{"compound": "GeTe2", "space_group": "Fdd2", "system": "-3% biaxial strain in the (001) plane", "method": "PET-OMat-S+D3(BJ) (machine-learned potential)", "energy relative to the unstrained structure [meV atom⁻¹]": 6.611, "⟨σ∥⟩ (tension positive) [GPa]": -1.012}
{"compound": "Al7P3Bi2Sb2", "space_group": "R3m, no. 160", "method": "DFT-PBEsol", "lowest optical-branch frequency at the BZ center (negative for an imaginary mode) [cm⁻¹]": 24.83}
{"compound": "MgTiCuZn", "space_group": "F-43m, no. 216", "method": "SevenNet-l3i5 (machine-learned potential)", "longitudinal sound velocity vl (polycrystalline) [km s⁻¹]": 5.115, "S-wave velocity of the polycrystalline material [km s⁻¹]": 2.676, "Debye temperature ΘD from the average sound velocity [K]": 357.3}
{"compound": "baddeleyite-type TiO2", "space_group": "P21/c", "system": "+3% shear strain between [100] and [010]", "method": "DFT-PBEsol", "calculated Eg (direct) [eV]": 2.316, "measured": "unstrained TiO2 (anatase, I41/amd): smallest direct gap = 3.98 eV (experiment quoted from earlier work)"}
{"compound": "Co2GaAl", "space_group": "Fm-3m, no. 225", "method": "DFT-r2SCAN", "near-Fermi-level density of states (DOS, window half-width ≈ 0.2 eV) [states/eV per atom]": 0.496, "mean Fermi velocity ⟨vF⟩ [10⁵ m/s]": 2.840, "direction-averaged ωp [eV]": 3.970, "directionally averaged resistivity–mean free path product [10⁻¹⁶ Ω m²]": 17.52}
{"compound": "PCl2Br", "space_group": "P1", "method": "TASK", "calculated Eg (direct) [eV]": 3.088}
{"compound": "rhombohedral EuOF", "method": "DFT-PBEsol", "remark": "without LO-TO splitting", "highest phonon wavenumber at q = 0 (without LO–TO splitting) [cm⁻¹]": 421}
{"compound": "VNi", "space_group": "Cmmm, no. 65", "method": "SevenNet-l3i5 (machine-learned potential)", "lowest optical-branch frequency at the BZ center (negative for an imaginary mode) [cm⁻¹]": 14.26}
{"compound": "Ba2MgIn3", "space_group": "Cm, no. 8", "method": "PET-MAD-S 1.6 (machine-learned potential)", "incompressibility [GPa]": 31}
{"compound": "NiSnF6", "space_group": "R-3, no. 148", "system": "external pressure of 2.5 GPa", "method": "PBEsol+SOC", "net spin moment [μ_B/atom]": 0.2}
{"compound": "Ba3Rh6ZnCd2", "space_group": "C2/m", "method": "DFT-PBEsol", "remark": "doubtful: it relaxed to a cell whose proportions differ from the given one's by over 8%", "incompressibility [GPa]": 75}
{"compound": "MoW2Rh5", "space_group": "Amm2, no. 38", "method": "DFT-r2SCAN", "avg. distance from W to its 12 NNs [angstrom]": 2.725}
{"compound": "Mg2TiGeO6", "space_group": "R3", "method": "AM05", "mean atomic volume [Å^3/atom]": 10}
{"compound": "BaCaCdAs2", "space_group": "Cmc21, no. 36", "method": "DFT-r2SCAN", "ρ [g cm⁻³]": 5.128, "mean nearest-neighbour (NN) spacing [angstrom]": 2.890, "cell parameter a [angstrom]": 4.458, "lattice constant b [angstrom]": 17.84, "c lattice constant [angstrom]": 7.160, "avg. 1NN shell distance (As site) [angstrom]": 3.008}
{"compound": "RbIO3", "space_group": "Pmn21, no. 31", "method": "PBEsol+D3(BJ)", "lowest optical-branch frequency at the BZ center (negative for an imaginary mode) [cm⁻¹]": 23.45}
{"compound": "SrZn2InGa", "space_group": "I4mm", "method": "PET-MAD-S 1.6 (machine-learned potential)", "lowest optical-branch frequency at the BZ center (negative for an imaginary mode) [cm⁻¹]": 39.21}
{"compound": "MgScCu", "space_group": "Cmcm", "method": "DFT-PBEsol", "directionally averaged resistivity–mean free path product [10⁻¹⁶ Ω m²]": 11.14, "ρλ perpendicular to the c-axis [10⁻¹⁶ Ω m²]": 13.14, "ρλ product along [001] [10⁻¹⁶ Ω m²]": 8.549, "polycrystalline Poisson's ratio ν (Hill average)": 0.339, "longitudinal sound velocity vl (polycrystalline) [km s⁻¹]": 5.141, "S-wave velocity of the polycrystalline material [km s⁻¹]": 2.537}
{"compound": "SrCa2Al", "space_group": "P4mm", "method": "DFT-PBEsol", "ρλ perpendicular to the c-axis [10⁻¹⁶ Ω m²]": 20.20, "ρλ product along [001] [10⁻¹⁶ Ω m²]": 17.56}
{"compound": "R-Nb2O5", "system": "uniaxial [010] strain of +1%", "method": "DFT-PBEsol", "static dielectric constant": 27, "measured": "unstrained Nb2O5 (amorphous): static permittivity = 40"}
{"compound": "ZrS2", "space_group": "P63mc, no. 186", "system": "with the lattice vectors of VS2", "method": "r2SCAN+rVV10", "lowest optical-branch frequency at the BZ center (negative for an imaginary mode) [cm⁻¹]": 39.21}
{"compound": "Mg2Ga2S3Te2", "space_group": "P-3m1, no. 164", "method": "MACE-MPA-0+D3(BJ) (machine-learned potential)", "incompressibility [GPa]": 39}
{"compound": "Li2HgCl4", "space_group": "I-42m, no. 121", "system": "external pressure of 0.5 GPa", "method": "DFT-r2SCAN", "lowest optical-branch frequency at the BZ center (negative for an imaginary mode) [cm⁻¹]": 54.47, "orientationally averaged electronic relative permittivity εr,∞": 2.951, "direction-averaged n(0)": 1.718, "linear birefringence (e-ray index minus o-ray index)": 0.024}
{"compound": "Sn2Ge3SeTe4", "space_group": "Imm2", "method": "DFT-HSE06", "mean atomic volume [Å^3/atom]": 29}
{"compound": "Mo3Al2GaSb3", "space_group": "Fmm2, no. 42", "method": "DFT-r2SCAN", "avg. distance from Ga to its 10 NNs [angstrom]": 2.844}